| Crystal | Symmetry | Case | observed | Theory | Remark | Result |
|---|---|---|---|---|---|---|
| AuCd2InSe4 | Cm | - | - | DFT-r2SCAN | - | density 6.243 g/cm³; mean distance to the nearest neighbour 2.590 Å; lattice constant a 15.85 Å; lattice constant b 4.297 Å; lattice constant c 7.521 Å; β of the conventional cell 117.7 ° |
| Pt3Al | I4/mcm | - | - | DFT (LDA) | - | density of states within about 0.4 eV of the Fermi level 0.508 states/eV per atom |
| Al3AsSb2 | P3m1, No. 156 | - | - | DFT-r2SCAN | - | hole mass (harmonic mean over directions) 0.219 m_e |
| YAgS2 | Pmm2, No. 25 | keeping the YAgSe2 lattice | - | DFT-r2SCAN | - | calculated band gap 0.33 eV |
| CdB2 | P6/mmm, No. 191 | - | - | DFT-r2SCAN | - | lattice constant a 3.139 Å; lattice constant c 3.890 Å; density 6.704 g/cm³; mean distance to the nearest neighbour 2.094 Å; mean distance from Cd to its 12 nearest neighbours 2.658 Å |
| K5H4F | R-3m | - | - | r²SCAN+D3(BJ) | without LO-TO splitting | highest zone-center phonon frequency 830 cm-1 |
| Na2Zn2PAs | P-6m2, No. 187 | - | - | WC | - | volume 20.7 Å³/atom |
| InGaSeTe | P3m1, No. 156 | -1% equibiaxial strain in (0001) | - | rVV10 | - | lowest optical phonon at the zone centre (negative if imaginary) 15.80 cm⁻¹ |
| SrAuSn | P63/mmc | on the lattice of BaAuSn | - | DFT-PBEsol | doubtful | resistivity from phonons at 300 K (in the basal plane) 75.68 μΩ cm; resistivity from phonons at 300 K (along c) 276.4 μΩ cm; electron-phonon coupling constant λ 1.301 |
| Mg2NbPd3 | P4/mmm, No. 123 | - | - | BEEF-vdW | - | density of states within about 0.2 eV of the Fermi level 0.460 states/eV per atom |
| Mn | R-3m | +2% biaxial strain in the (0001) plane, other dimensions held | - | MEAM (force field) | without LO-TO splitting | highest zone-center phonon frequency 199 cm-1 |
| MoO3 (molybdenum trioxide) | P6322, No. 182 | - | MoO3 (Pnma): volume = 12.68 Å³/atom (293 K, diffraction) | DFT-PBEsol | - | volume 11.8 Å³/atom |